DFT results

- Bi2S2Se, sheet: HSE06 hybrid DFT ionization potential 6.89 eV
- EuAuAs in P6₃/mmc: DFT (PBEsol) electronic density of states near the Fermi level (within about 0.4 eV) 2.158 states/eV per atom, spin polarization ratio near the Fermi energy 94.75 %, largest local spin magnetic moment μ_spin 6.836 Bohr magnetons
- InGa6As7 in R3, neutral Cu interstitial, 28-atom cell, from the pure elements: PET-MAD-S 1.6 (machine-learned potential) E_form 1.45 eV
- Ni₇PdPt₈ in C2/m, pair in the far arrangement: CHGNet 0.3.0 (machine-learned potential) defect pairing energy (negative when pairing is favourable) -0.002 eV
- TaFe4In in F-43m, neutral N interstitial, 24-atom cell: r2SCAN meta-GGA electronic density of states near the Fermi level (within about 0.4 eV) 0.611 states/eV per atom, spin polarization ratio near the Fermi energy -15.70 %, total spin moment per cell 33.61 Bohr magnetons, largest local spin magnetic moment μ_spin 2.588 Bohr magnetons
- NiTa2S6, neutral S vacancy (next to 1 Ni and 2 Ta) in a sheet, 27-atom cell: DFT-LDA electronic density of states near the Fermi level (within about 0.4 eV) 0.278 states/eV per atom
- In₃Al₂AsSb₄ in C2, neutral In antisite on the Sb site (next to 1 Al and 3 In), 30-atom host supercell, chemical potentials taken from the elemental phases: r2SCAN meta-GGA E_form 1.90 eV
- zinc-blende indium arsenide in F-43m, Na incorporated on the In sublattice, substitution level 1/16: PET-OMat-S+D3(BJ) (machine-learned potential) ΔE_sub 1.55 eV
- La2FeZnC in P4/mmm: BLYP electronic density of states near the Fermi level (within about 0.4 eV) 0.721 states/eV per atom
- Au₅In in P2/m: BEEF-vdW electronic density of states near the Fermi level (within about 0.4 eV) 0.303 states/eV per atom
- Ta₃MoGa₂C₂ in P3m1, (11-20) facet, film thickness 6.2 Å: r2SCAN meta-GGA work function 3.84 eV
- ZrSiO4 in I41/amd, Ir substituting for Zr, 1 in 6: HSE06 hybrid DFT (remark: doubtful) calculated largest gap near EF 2.278 eV [expt.: undoped ZrSiO4 (I41/amd): band gap 7.1 eV (estimate from synchrotron-excited luminescence spectra)]
- Y₂Ni₂Ga in Immm: DFT-LDA (remark: doubtful: it includes the strain energy of another functional's geometry) E_form -0.59 eV atom⁻¹
- Mg₂Zn₃S₅ in Imm2, (100) facet, film thickness 5.8 Å: DFT (PBEsol) E_surf 0.59 J/m^2
- Ta₃Nb₃B₈ in P-1: HSE03+SOC calculated bandgap energy 0.00 eV
- ZrSnSSe₃ in Pm, nanosheet, 2L: r²SCAN+D3(BJ) (remark: doubtful) conduction band minimum below the vacuum level 5.36 eV